Nb1 O8 Ta1 Tl6 (Amm2) by PBE -> volume 21.4 Å^3/atom
Mo3 Re1 S1 Se7 (P3m1) by PBE+D3(BJ) -> volume 19.2 Å^3/atom
Ag1 As1 Ca1 (P63/mmc), cell parameters taken from SrAgAs by LDA -> elastic stiffness c44 17.44 GPa, polycrystalline Poisson's ratio ν (Hill average) 0.265, longitudinal sound speed in the polycrystalline material 3.804 km/s, S-wave velocity of the polycrystalline material 2.150 km/s, Debye temperature (elastic) 249.3 K; vs experiment: unstrained Ag1 As1 Ca1 (P-62m): Debye temperature 278 K (single crystal, calorimetric, low-temperature Cp/T fit with T^3 and T^5 terms)
Al4TeSeS2 (P3m1) by SevenNet-0+D3(BJ) (machine-learned potential) -> ΔEf -0.64 eV per atom
Be3 Cd3 S1 Se5 (P3m1) by PBE -> mass density 4.846 g/cc, ⟨dNN⟩ 2.345 Å, lattice constant a 3.949 Å, unit-cell parameter c 20.07 Å, mean distance between the beryllium site and the 4 closest atoms 2.330 Å
Cu2 Nb1 Zr1 (Amm2) by PBE -> density of states N(E) averaged over approximately EF ± 0.2 eV 0.982 states/eV per atom, average Fermi velocity 1.883 10⁵ m/s
Cd2 Hg1 S3 (Imm2), under biaxial strain of -2.25% in the (001) plane by HSE06@PBE -> theoretical bandgap 1.42 eV
Pt2 S1 Se3 (P21/m) by r²SCAN+rVV10 (remark: doubtful: it includes the strain energy of another functional's geometry) -> ΔEf -0.45 eV per atom
Sr2ScNbO6 (P4/mmm) by SevenNet-0 (machine-learned potential) -> isotropic shear modulus μ (Hill approximation) 77.27 GPa, modulus of elasticity (Hill average) 196.9 GPa, elastic stiffness c11 296.9 GPa, elastic stiffness c12 77.94 GPa, elastic stiffness c13 74.85 GPa, elastic stiffness c33 262.9 GPa
Bi1 I1 O2 Sr1 (Cmcm), under biaxial strain of -1% in the (010) plane by PBE -> volume 23.8 Å^3/atom; vs experiment: unstrained Bi1 I1 O2 Sr1 (Cmcm): volume 22.80 Å³/atom (diffraction)
Hg1 S4 Zn3 (P-4m2), under biaxial strain of -2.4% in the (001) plane by PBEsol -> theoretical bandgap 1.07 eV
Cd1 Ir1 O6 Sr3 (R-3c) by HSEsol -> largest on-site spin moment 0.456 μB
C7 Sn1 (P-6m2) by GFN1-xTB (tight binding) (remark: doubtful: it relaxed to a cell whose proportions differ from the given one's by over 8%) -> min. optical phonon freq. at Γ (imag. as negative) -847.6 cm⁻¹
B5 Ga1 N4 P2 (Amm2), pressure: 4.5 GPa by PBE+D3 -> theoretical bandgap 0.57 eV
Nb1 O6 Rb2 Ta1 (Pm) by MACE-MPA-0+D3(BJ) (machine-learned potential) (remark: without LO-TO splitting) -> maximum zone-center phonon frequency (no LO-TO splitting) 824 cm⁻¹
Al3 Cu1 Ni1 (P3m1) by revPBE -> density of states N(E) averaged over approximately EF ± 0.2 eV 0.203 states/eV per atom
strontium aluminum niobate (P4/mmm) by PBEsol -> volume 11.9 Å^3/atom
HfZrV2Si2Ge2 (Pmm2) by PBEsol -> density of states N(E) averaged over approximately EF ± 0.4 eV 0.797 states/eV per atom
Al1 N2 Sc1 (P4/mmm), +1.6% biaxial strain parallel to (110), zero out-of-plane strain by PBE -> ΔE vs. the undeformed cell 7.501 meV/atom, mean biaxial stress (tension positive) 7.325 GPa
cubic zinc monoselenide, under biaxial strain of +1.2% in the (001) plane by r2SCAN -> theoretical bandgap 1.80 eV; vs experiment: unstrained ZnSe (cubic, F-43m): band gap 2.8 eV
B1 In1 N1 P1 (P-6m2) by PBE+D3(BJ) (remark: doubtful) -> isotropic shear modulus μ (Hill approximation) 17.76 GPa, modulus of elasticity (Hill average) 48.92 GPa, elastic stiffness c11 265.2 GPa, elastic stiffness c12 226.0 GPa, elastic stiffness c13 -0.21 GPa, elastic stiffness c33 23.30 GPa
Ba1 Ca1 O4 Ti1 (I4mm) by PBEsol -> ΔEf -3.08 eV per atom
Pb3Zr2TiO9 (Amm2) by PBE -> lattice constant a 4.087 Å, b 17.54 Å, unit-cell parameter c 5.987 Å, mass density 7.707 g/cc, ⟨dNN⟩ 2.072 Å, shortest bond length from O to its first coordination sphere 1.856 Å
C1 N7 Ti8 (Cmmm) by rSCAN -> density of states N(E) averaged over approximately EF ± 0.4 eV 0.385 states/eV per atom
titanium monosilicide (Fm-3m) by PET-MAD-S 1.6 (machine-learned potential) -> ΔEf -0.48 eV per atom; vs experiment: TiSi (orthorhombic, Pnma): formation enthalpy -39.2 kcal/mol
Ni3 Sb2 Sn2 (Cm), under biaxial strain of +1.5% in the (001) plane by PBEsol -> volume 18.1 Å^3/atom
Mo1 S4 Sn1 (P-6m2), ε_[0001] = +1.5%, uniaxial by GW (G0W0 from PBE) -> theoretical bandgap 0.47 eV
Fe1 Ni1 (R-3m) by LDA -> density of states N(E) averaged over approximately EF ± 0.2 eV 1.082 states/eV per atom, average Fermi velocity 3.219 10⁵ m/s, spin polarization around the Fermi energy -27.60 %, largest on-site spin moment 2.202 μB; vs experiment: Fe1 Ni1 (alloy, Fm-3m): ordered moment 2.6 μB (for Fe, neutron diffuse scattering)
cadmium dibromide, 2D form, cell parameters taken from HgBr2 by r2SCAN -> ⟨dNN⟩ 2.627 Å, geometric thickness (center to center of the outermost atoms) 3.223 Å, mean distance between the cadmium site and the 4 closest atoms 2.627 Å
Hf1 O6 Sr2 Ti1 (P4/mmm), pressure: 3 GPa by PBE -> lattice constant a 4.031 Å, unit-cell parameter c 7.996 Å, mass density 6.359 g/cc, ⟨dNN⟩ 2.137 Å, shortest bond length from Sr to its first coordination sphere 2.771 Å, longest Sr–neighbour distance in the first coordination sphere 2.908 Å
Ge1 Mo1 Si1 (I4mm), under biaxial strain of +2% in the (001) plane by PBE (remark: doubtful) -> density of states N(E) averaged over approximately EF ± 0.2 eV 0.124 states/eV per atom
WSSe, sheet by HSE06 (remark: doubtful) -> ionization potential (IP) 5.46 eV